DFT results

At the HSE06 level, PaHBr6 (P-1) shows a computed lowest direct bandgap of 3.33 eV, a computed Eg (with SOC) of 3.13 eV and a computed lowest direct bandgap including spin-orbit interaction of 3.14 eV. At the r2SCAN level, Ca6Cu3N5 (P42mc) shows a computed lowest direct bandgap of 1.22 eV. At the HSE06 level, hexagonal perovskite BaLa4Ti4O15 shows a computed lowest direct bandgap of 4.23 eV and a computed Eg (with SOC) of 4.20 eV. In experiments on it, the band gap is 3.85 eV (powder, diffuse reflectance onset). At the HSE06 level, C6H7ClCoN2O3 (P2_1/c) shows a computed lowest direct bandgap of 3.17 eV. At the r2SCAN level, Ag3AsSe3 (R3c) shows a computed lowest direct bandgap of 1.44 eV. According to HSE06, C10H10F2N2O4 (P2_1) has a computed lowest direct bandgap of 4.96 eV and a computed Eg (with SOC) of 4.91 eV. At the HSE06 level, Ce4N2Te2Se (C2/m) shows a computed lowest direct bandgap of 0.72 eV. According to HSE06, C12H22CoO6 (P-1) has a computed lowest direct bandgap of 3.75 eV. According to HSE06, Ra2Cu2VF12 (P-1) has a computed lowest direct bandgap of 3.25 eV and a computed Eg (with SOC) of 3.24 eV. According to HSE06, Tb3CuGeSe7 (P6_3) (remark: 4f levels left out) has a computed lowest direct bandgap of 2.08 eV. At the r2SCAN+U level, Fe3Pu(BO3)4 (C2) shows a computed lowest direct bandgap of 0.59 eV and a computed Eg (with SOC) of 0.33 eV. According to HSE06, ErTmF6 (Fm-3m) (remark: 4f levels left out) has a computed lowest direct bandgap of 9.28 eV.